Calculated properties

- MgCdZnTe2Se (space group C2): DFT (PBEsol) ΔEf -0.60 eV per atom
- BaLuPd2P2 (space group P-3m1): DFT (LDA) ΔEf -1.14 eV per atom
- PdGeS4 (space group P2/m): r2SCAN+rVV10 ΔEf -0.39 eV per atom
- InNbO4 (space group I41/a): r2SCAN+rVV10 ΔEf -2.50 eV per atom
- La2Rh3Ge (space group R-3m): DFT (r2SCAN) ΔEf -0.88 eV per atom
- La3AgO6 (space group P2/m): rMS-RPBEl ΔEf -2.54 eV per atom
- ordered HgSn0.5Ge0.5P2 (space group I-4): SG4 ΔEf 0.03 eV per atom
- ordered CuSn0.5Ge0.5O3 (space group Pmm2): r2SCAN+D3(BJ) (remark: not the ground state) ΔEf -1.25 eV per atom
- Pt5AgP (space group P4/mmm): hybrid DFT (HSE06) (remark: doubtful: it includes the strain energy of another functional's geometry) ΔEf -0.30 eV per atom
- Ba3Rh6Zn2Cd (space group C2/m): MS-PBEl (remark: doubtful: it includes the strain energy of another functional's geometry) ΔEf -0.22 eV per atom
- CuAg (space group P-6m2): SevenNet-0 (machine-learned potential) ΔEf 0.13 eV per atom
- Ti2Re (space group P-3m1): RPA@r2SCAN ΔEf -0.28 eV per atom
- Ta10PdPt (space group C2/m): rSCAN (remark: doubtful: it includes the strain energy of another functional's geometry) ΔEf -0.16 eV per atom
- TiZnGe (space group P-6m2): hybrid DFT (HSE06) (remark: doubtful: it relaxed to a cell whose proportions differ from the given one's by over 8%) ΔEf -0.18 eV per atom
- Ge2Si3C3 (space group Pm): DFT (PBEsol) ΔEf 0.25 eV per atom
- CaS2 (space group C2/c): MACE-MPA-0 (machine-learned potential) ΔEf -1.33 eV per atom
- ordered RbLiMg0.5Zn0.5Se2 (space group C222): mBEEF ΔEf -1.33 eV per atom
- NiAu2Ga (space group Pmmm): r2SCAN+rVV10 ΔEf 0.02 eV per atom
- Ag2SnGeCl6 (space group R3): SevenNet-0 (machine-learned potential) ΔEf -0.81 eV per atom
- Sr2SI2 (space group R-3m): r2SCAN+rVV10 ΔEf -2.29 eV per atom
- Y2ZrScSn4 (space group Cm): MS-B86bl ΔEf -0.71 eV per atom
- La6As2SbBi3 (space group C2/m): DFT (PBEsol) ΔEf -1.23 eV per atom
- Y4Fe4B3C (space group I4mm): DFT (LDA) (remark: doubtful: it includes the strain energy of another functional's geometry) ΔEf -0.34 eV per atom
- AlGa2AsO7 (space group Cm): r2SCAN+D3(BJ) (remark: doubtful: it includes the strain energy of another functional's geometry) ΔEf -2.13 eV per atom
- KInCl3 (space group R3): DFT (PBEsol) ΔEf -1.46 eV per atom
- Ti2WNi (space group Fm-3m): DFT (LDA) ΔEf -0.21 eV per atom
- AuSn (space group Pnma): DFT (PBEsol) ΔEf -0.20 eV per atom [measured: AuSn (P63/mmc): formation enthalpy = -30.5 kJ/mol (at 273 K, by metal solution calorimetry)]
- InWO4 (space group Cmmm): DFT (r2SCAN) ΔEf -2.01 eV per atom
- ordered Cd0.2Zn0.8Se (space group R3m): DFT (PBEsol) ΔEf -0.63 eV per atom
- NaLiSe (space group F-43m): hybrid DFT (HSE06) ΔEf -1.22 eV per atom
- W3N2 (space group R-3m): DFT (PBEsol) ΔEf -0.05 eV per atom
- Hf2SnS4TeSe (space group Cm): r2SCAN+D3(BJ) ΔEf -1.25 eV per atom